PET-OMat-S (machine-learned potential) predicts that a two-dimensional crystal of S2Se2TiW has a formation enthalpy of -0.8 eV/atom.
PBE gives PbSiGe2 (Pm) (P1 order with 67% unlike pairs) a formation enthalpy of 0.2 eV/atom.
LDA predicts that ordered Sn0.5Si2.5Ge2C (Cm, #8) (+0.8% uniaxial strain along [100]) has a density of states N(E) averaged over approximately EF ± 0.4 eV of 0.064 states/eV per atom, a strain energy per atom of 0.530 meV/atom and a uniaxial stress σ (positive in tension) of 1.180 GPa.
PET-OMat-S (machine-learned potential) gives Co2Ni3Si10 (C2/m, #12) a bulk elastic modulus of 149 GPa.
MACE-MPA-0 (machine-learned potential) gives ordered Sn0.25Ge0.75 (Cm, #8) a formation enthalpy of 0.0 eV/atom.
r2SCAN gives O4SiTi (Pnc2, #30) (-2% biaxial strain in the (001) plane) an electron effective mass m* of 2.12 m0.
PBEsol predicts that Nb2S7Sr3 (C2/m, #12) (at 0.5 GPa) has an a of 6.726 angstrom, a cell parameter along the b axis of 6.723 angstrom, a c-axis length of 12.57 angstrom, a theoretical density of 4.083 g/cc, a mean distance to the closest neighbouring atom of 2.555 angstrom and a shortest center-to-vertex distance in the S coordination polyhedron of 2.376 angstrom.
PBE predicts that LaOPZn (P4/nmm, #129) (-0.5% biaxial strain in the (100) plane) (remark: without LO-TO splitting) has a highest Γ-point phonon frequency of 438 1/cm.
LDA predicts that ordered Zr0.5Hf0.5O2 (P-4m2, #115) has an electron effective mass m* of 0.83 m0.
PBEsol gives AlAuSe2 (P3m1, #156) (remark: doubtful) a c-axis length of 6.695 angstrom.
PBEsol predicts that a sheet of TiPtSTe3 (-0.75% biaxial strain in its plane) (remark: doubtful) has an electron work function of 4.4 eV.
PBE predicts that AlHf (P-6m2, #187) (+2% uniaxial strain along [1-100]) has a mean atomic volume of 20 Å³/atom.
PBEsol predicts that ordered In0.75Al0.25N (R-3m, #166) has a bulk elastic modulus of 195 GPa.
r2SCAN gives ordered Sc0.5In0.5N (P3m1, #156) a formation enthalpy of -1.0 eV/atom.
PET-OMAD-S+D3(BJ) (machine-learned potential) predicts that ordered LiGa0.5Al0.5O2 (C2/m, #12) (-3% biaxial strain in the (010) plane) has a strain energy per atom of 15.96 meV/atom and an average of the two in-plane principal stresses (tension taken as positive) of -11.00 GPa.
PBE+SOC gives α-Sn (Fd-3m) a density of states N(E) averaged over approximately EF ± 0.2 eV of 0.084 states/eV per atom.
MACE-MPA-0 (machine-learned potential) gives Fe12PdPt3 (I4/mmm, #139) (remark: without LO-TO splitting) a highest Γ-point phonon frequency of 222 1/cm.
PBEsol gives Ag2BrCl2Li (P3m1, #156) (+3% biaxial strain in the (0001) plane) (remark: doubtful) a harmonic average of the effective mass of holes over crystal directions of 1.368 m0.
PBEsol predicts that Cs4P3Cl3 (Cm) has an electron effective mass m* of 2.55 m0.
MACE-MPA-0 (machine-learned potential) predicts that InAlN2 (Pmn21) (at 3 GPa) (remark: without LO-TO splitting) has a highest Γ-point phonon frequency of 724 1/cm.
rigid-ion Morse (force field) predicts that B1 OZn (+1% biaxial strain in the (001) plane) has a strain energy per atom of 1.904 meV/atom and an average of the two in-plane principal stresses (tension taken as positive) of 3.274 GPa.
PBEsol predicts that ordered Mg0.5Zn0.5PC (Pmm2, #25) has a theoretical density of 2.965 g/cc, a mean distance to the closest neighbouring atom of 1.901 angstrom, an a of 2.577 angstrom, a cell parameter along the b axis of 4.118 angstrom, a c-axis length of 9.271 angstrom and an average of the 6 shortest interatomic distances from the Zn site of 2.547 angstrom.
PBE gives Cu3Au-type NaPb3 (remark: doubtful) an average vF of 5.981 10⁵ m/s.
LDA predicts that rutile SnO2 (P42/mnm) (remark: without LO-TO splitting) has a highest Γ-point phonon frequency of 748 1/cm. Experimentally, it has a highest zone-centre phonon of 779.5 cm⁻¹ (rutile, powder, 80 K, Raman spectroscopy).